Simulation summary

DFT (PBEsol) predicts that a (100) slab of copper metavanadate in P-1 (film 13.8 angstroms in thickness) has a net spin moment of 0.11 Bohr magnetons per atom.

r2SCAN+rVV10 predicts that IrRhAl2 in P4/mmm has a density of states within about 0.2 eV of the Fermi energy of 0.254 states/eV per atom and an average band velocity magnitude at E_F of 4.625 10⁵ m/s.

PW91 gives a Pb_Na center in ordered Na0.5Li0.5Ta0.5Nb0.5O3 in R3 (on 1 of 4 sublattice sites) a calculated largest spacing between adjacent energy levels near the Fermi level of 2.391 eV and a calculated energy gap between occupied and unoccupied states of 0.000 eV.

DFT (PBE) gives a Ga_Si center (next to 4 Si) in ordered Ge0.25Si0.75 in R3m (+1% (0001) biaxial strain ({111} of the parent cubic lattice), 8.33% Ga-doped) a calculated largest spacing between adjacent energy levels near the Fermi level of 0.226 eV and a calculated energy gap between occupied and unoccupied states of 0.000 eV.

SevenNet-l3i5 (machine-learned potential) gives ordered Mg0.75Zn0.25GeO3 in C2 a Hill shear modulus of 59.39 GPa, a Hill-averaged Young's modulus of 150.9 GPa, a highest phonon frequency at q = 0 for the cell used in the calculation of 796.6 1/cm, an excess enthalpy over a mechanical mixture of C2/c MgGeO3 and C2/c ZnGeO3 of 1.788 meV per atom, a ν_VRH of 0.270 and an isotropic aggregate V_P of 6.455 km/s.

DFT (PBEsol) predicts that a neutral Zn_i center in ordered Mg0.25Cd0.25Zn0.5O in P1 (32-atom cell, chemical potentials of the pure elements) has a formation enthalpy of 2.53 eV.

DFT (LDA) predicts that a (0001) slab of beta-germanium nitride (film 4.6 angstroms in thickness) has an electron affinity (EA) of 5.79 eV.

DFT (PBEsol) gives delta-niobium nitride a density of states within about 0.4 eV of the Fermi energy of 0.444 states/eV per atom and a highest phonon frequency at q = 0 for the cell used in the calculation of 468.3 1/cm.

DFT (r2SCAN) gives a sheet of Ti2SeS3 (remark: doubtful: it includes the strain energy of another functional's geometry) an E_mix (reference: TiS2 and TiSe2 sheets of the same type) of -1.726 meV per atom.

DFT (PBEsol) predicts that a (11-20) slab of ordered CdS0.8Se0.2 in R3m (film 8.3 angstroms in thickness) has an average nearest-neighbor distance of 2.486 Å, a film thickness measured between the outermost atomic centers of 7.029 Å and a minimum distance between any two atoms of 2.458 Å.

optB86b-vdW gives a neutral H_i center in germanium in R-3m (in-plane strain: +2% biaxial, plane: (111), cell size: 32 atoms, μ_i = μ_i(pure element)) (remark: doubtful: it includes the strain energy of another functional's geometry) a formation enthalpy of 1.18 eV.

DFT (PBE) gives the (010) surface of Pd7Ga3 in C2/m (8.2 Å film) a γ_surf of 1.37 J m⁻².

PBE0@PBE gives a (110) slab of zinc-blende aluminum nitride (film 4.7 angstroms in thickness) an electron affinity (EA) of 2.95 eV. Measurements on AlN (wurtzite, P63mc) find an electron affinity of 1.9 eV (298 K).

DFT (PBEsol) predicts that a Cl_O center (3-fold site) in ordered Sn0.5Si0.5O2 in Cmmm (on 1 of 16 sublattice sites) has a ΔE_sub of 6.11 eV.

DFT (r2SCAN) gives β-GaS in P63/mmc a calculated lowest direct bandgap of 2.064 eV. As measured, it has a smallest direct gap of 3.05 eV.

hybrid DFT (HSE06) predicts that GeSb2SeTe3 in R3m (remark: doubtful: the step to a band edge, which was taken from another method's bands, may not hold here) has a calculated lowest direct bandgap of 0.461 eV.

rev-vdW-DF2 predicts that Mo2STe3 in P3m1 has an a-axis lattice constant of 3.439 Å and a lattice constant c of 13.61 Å.

DFT (PBEsol) gives RuNbO4 in Cmmm a density of states within about 0.2 eV of the Fermi energy of 0.688 states/eV per atom.

DFT (PBEsol) predicts that a (100) slab of ordered GaAs0.2Sb0.8 in I-4 (film 9.5 angstroms in thickness) has a γ_surf of 0.72 J m⁻².

DFT (PBE) predicts that a (001) slab of Sr2PdO3 in Immm (film 12.7 angstroms in thickness) (remark: doubtful: it includes the strain energy of another functional's geometry) has a γ_surf of 0.59 J m⁻².

PET-MAD-S 1.6 (machine-learned potential) predicts that cadmoselite (cadmium selenide) has a mean atomic volume of 28.8 Å3/atom. Experimentally, CdSe (P63mc) has a volume of 28.05 Å³/atom (diffraction).

PBE+D3(BJ) gives Bi2TeI in R-3m an a-axis lattice constant of 4.391 Å and a lattice constant c of 52.29 Å. Measurements on it find a = 4.38 Å (XRD).

DFT (PBEsol) gives a (001) slab of aluminum tantalate in C2/m (film 18.5 angstroms in thickness) a valence band maximum below the vacuum level of 6.90 eV.

DFT (LDA) gives NaSnP in P6_3mc an a-axis lattice constant of 3.835 Å, a lattice constant c of 11.38 Å, a calculated density of 3.955 g/cc, an average nearest-neighbor distance of 2.685 Å and a minimum distance between any two atoms of 2.577 Å. Experiment gives it a = 3.882, c = 11.68 Å (298 K, powder XRD).